Calculated properties

Compound	Space group	Case	Functional	Remark	E_form [eV atom⁻¹]	experiment
In3Au	Fm-3m	-	MS2	doubtful: it includes the strain energy of another functional's geometry	0.01	-
AsGaAlSb3	Imm2	-	PW91	-	0.04	-
Ta3VSe8	-	two-dimensional crystal	PBE	doubtful: it includes the strain energy of another functional's geometry	-0.74	-
NbCo6Ge3Si3	P6mm	-	PBE	doubtful: it includes the strain energy of another functional's geometry	-0.33	-
InGaBAs3	P3m1	-	PBEsol	-	0.09	-
GeBi2Te4	I-4m2	-	rSCAN	doubtful: it includes the strain energy of another functional's geometry	-0.05	GeBi2Te4 (R-3m): formation enthalpy -149.8 kJ/mol (powder, 298 K, EMF of concentration cells)
NiCu3	Pmmm	-	PBE	-	0.02	-
NdTlV2O8	P4/nnc	-	PBE+U	-	-2.40	-
Na6ZnGa2	C2/m	-	PET-MAD-S 1.6 (machine-learned potential)	-	-0.05	-
Mo3ReSe8	Pmm2	-	LDA	-	-0.58	-
RhIrNiAl	R3m	-	optB88-vdW	-	-0.25	-
Fe4CuNi2	R-3m	-	PBE	-	0.10	-
Ga6Al2PAs7	P3m1	-	r2SCAN	doubtful: it includes the strain energy of another functional's geometry	-0.49	-
InSbSe3	C2/m	-	PBE+D3(BJ)	-	-0.38	-
PbSn	R-3m	atoms initially in the CuPt-type arrangement	PBEsol	-	0.01	-
theta-Al2O3	C2/m	-	LAK	doubtful: it includes the strain energy of another functional's geometry	-3.33	Al2O3 (phase not stated): formation enthalpy -1669.8 kJ/mol (298 K)
W2Mo2S7Se	P3m1	-	LDA	doubtful: it includes the strain energy of another functional's geometry	-1.01	-
TiHfCN	R3m	-	r2SCAN	-	-1.57	-
CsMn2P2	I4/mmm	-	PBEsol	doubtful: the run may have ended in a false, metastable or unconverged electronic or spin state	-0.52	-
RbVMnO6	Imma	-	vdW-DF-C09	doubtful: it includes the strain energy of another functional's geometry	-1.99	-
Ho2Ni3Si5	Ibam	-	PBE	-	-0.79	-
In2Ga3Sb5	R3m	-	r2SCAN	-	-0.21	-
Li2LaCd	Fm-3m	-	r2SCAN	-	-0.12	-
PtIr7Ge7Si	Cm	-	PBEsol	-	-0.41	-
NiPtCo	P3m1	-	PBE	not the ground state; doubtful: it includes the strain energy of another functional's geometry	0.05	-
Mn2Ir3Ni3	P4mm	-	PET-OMat-S (machine-learned potential)	-	-0.12	-
W2NbC3	P-3m1	-	PBE+rVV10L	doubtful: it includes the strain energy of another functional's geometry	-0.08	-
Al5P2As2Sb	I-4m2	-	PW91	doubtful: it includes the strain energy of another functional's geometry	-0.49	-
Mg2LiSc3In2	P-4m2	-	MACE-MPA-0 (machine-learned potential)	-	-0.27	-
Na2OsSe4	P-62m	-	r2SCAN	doubtful: it includes the strain energy of another functional's geometry	-0.43	-
Hf2Ta3N5	R-3m	-	optB88-vdW	doubtful: it includes the strain energy of another functional's geometry	-1.39	-
Zr4Ta3N7	C2/m	-	PBEsol	-	-1.59	-